## PdNiAuZn in P4/nmm
PBE results
computed band gap: 0.00 eV

## monoclinic Mg₂HgZnS₄ in Cm, #8
TASK results
computed band gap: 2.86 eV

## zinc blende cadmium sulphide, +3% biaxial strain in the (001) plane
PBE results
computed band gap: 0.88 eV
lab value: unstrained CdS (F-43m): band gap = 2.5 eV

## WCrO6 in Pm
HSEsol results
computed band gap: 3.06 eV

## monoclinic TiSiO₄ (titanium orthosilicate) in C2, #5, -1% biaxial strain in the (001) plane
PBEsol results
computed band gap: 4.00 eV

## tetragonal ordered Ge₀.₈Si₀.₂ in I4̄m2, #119
PBEsol results
computed band gap: 0.19 eV
lab value: Ge0.8Si0.2 (diamond, random alloy, Fd-3m): band gap = 0.85 eV (300 K)

## Zn2SeTe in Pmn21
optB88-vdW results
computed band gap: 0.63 eV
lab value: ZnSe0.5Te0.5 (alloy, F-43m): band gap = 2.3 eV

## tetragonal Ba₂PbTiO₆ in P4/mmm, #123, at 8 GPa
HSE06 results
computed band gap: 2.24 eV

## ordered W₀.₅Mo₀.₅Se₂, two-dimensional structure, +0.8% biaxial strain in its plane
HSE06@PBE results
computed band gap: 1.92 eV

## zinc blende magnesium oxide
PBE results
computed band gap: 3.62 eV
lab value: MgO (magnesia, Fm-3m): band gap = 7.8 eV

## GeSi5N8 in Pm
HSE06@PBE results
computed band gap: 5.60 eV

## TaW7 in P2/m, -2.25% uniaxial strain along [001]
PBEsol results
computed band gap: 0.00 eV

## Rb3MnF6 in I4/mmm
PBEsol results
computed band gap: 0.97 eV

## In4GaPAs4 in R3m, -1.2% uniaxial strain along [0001]
optB88-vdW results
computed band gap: 0.00 eV

## rock salt lithium bromide in Fm3̄m, #225, at 10 GPa
HSE06 results
computed band gap: 6.88 eV
lab value: LiBr (Fm-3m) at ambient pressure: band gap = 7.9 eV

## rhombohedral Mg₂AsI in R3m, #160, on the lattice of Mg2AsBr
HSE06 results
computed band gap: 1.76 eV